First-principles data

Q: What does DFT-r2SCAN give for Fe2Pd8Ag(100) in C2/m, no. 12 (6.6 Å thick layer)?
A: The surface energy per unit area is 1.91 J/m².

Q: What does DFT-PBEsol give for Nb2VAu in P4/mmm?
A: The volume is 16.3 Å3/atom.

Q: What does mBEEF give for Zr10Ti2PdIn3 in Pmm2 (far pair)?
A: The electronic density of states near the Fermi level (within about 0.4 eV) is 1.063 states/eV per atom.

Task: estimate the DFT-PBEsol result for ZrRuPdGa(100) in I-4m2, no. 119 (6.3 Å thick layer).
Answer: electronic density of states near the Fermi level (within about 0.2 eV) 0.763 states/eV per atom

Task: estimate the DFT-PBEsol result for a neutral Pd-on-Te antisite (Pd_Te) (5-fold site) in LaPd6Te2 in Cm, no. 8 (36-atom supercell, referenced to the pure elements).
Answer: defect formation energy 2.56 eV

Task: estimate the DFT-r2SCAN result for a neutral missing Si atom (v_Si) in CaSiF6 in R-3, no. 148 (32-atom host supercell).
Answer: net spin magnetic moment per cell 4 Bohr magnetons and largest on-site spin moment 0.656 Bohr magnetons

Task: estimate the PET-OMat-S+D3(BJ) (machine-learned potential) result for ScGaAl2N4 in Pm.
Answer: ΔE_f -1.33 eV per atom

Task: estimate the DFT-HSE06 result for Ba12Al2Zn in I4/m, no. 87.
Answer: electronic density of states near the Fermi level (within about 0.4 eV) 0.899 states/eV per atom and excess enthalpy over a mechanical mixture of I4/m Ba4Al and I4/m Ba4Zn -4.055 meV atom⁻¹

Task: estimate the DFT-HSE06 result for a two-dimensional (2D) nanosheet of SbSe2.
Answer: work function 5.49 eV

Task: estimate the DFT-r2SCAN result for the (100) surface of SrLaCo in Cmcm (7.8 Å film).
Answer: magnetic moment 0.29 μ_B/atom

Task: estimate the DFT-r2SCAN result for MnPt7Ge2(100) in I4/mmm, no. 139 (5.9 Å thick layer).
Answer: electronic density of states near the Fermi level (within about 0.2 eV) 0.606 states/eV per atom, electron spin polarization in an energy window around E_F 9.68 % and largest on-site spin moment 4.342 Bohr magnetons

Task: estimate the r2SCAN+rVV10 result for Y2CoMnO6(010) in P21/c, no. 14 (8.3 Å thick layer).
Answer: work function 5.07 eV

Task: estimate the PBEsol+D3(BJ) result for a Cd-on-Zn substitution (Cd_Zn) in BaLa2ZnO5 in I4/mcm, no. 140 (1 out of 4).
Answer: computed largest spacing between adjacent energy levels near the Fermi level 2.991 eV and computed occupied-unoccupied gap 2.991 eV
As measured, BaLa2ZnO5 (I4/mcm) has an optical gap of 4.7 eV (roughly, from a Tauc plot for an indirect gap, at an unstated temperature, by diffuse reflectance, on a powder).

Task: estimate the DFT-r2SCAN result for the (110) surface of Pd8Au2Te in C2/m (11.6 Å film).
Answer: surface energy per unit area 1.46 J/m²

Q: What does DFT-HSE06 give for Pd3AuBi2Sb6 in R-3, no. 148?
A: The electronic density of states near the Fermi level (within about 0.4 eV) is 0.348 states/eV per atom.

Task: estimate the DFT-HSE06 result for a neutral missing I atom (v_I) (site 2 of 2) in Cs2NbClI5 in I4mm, no. 107 (36-atom host supercell).
Answer: electronic density of states near the Fermi level (within about 0.4 eV) 0.325 states/eV per atom